First-principles data

[r2SCAN] cubic dirubidium sulfide: V/N = 39.1 Å^3/atom; vs observed: volume = 37.31 Å³/atom (diffraction)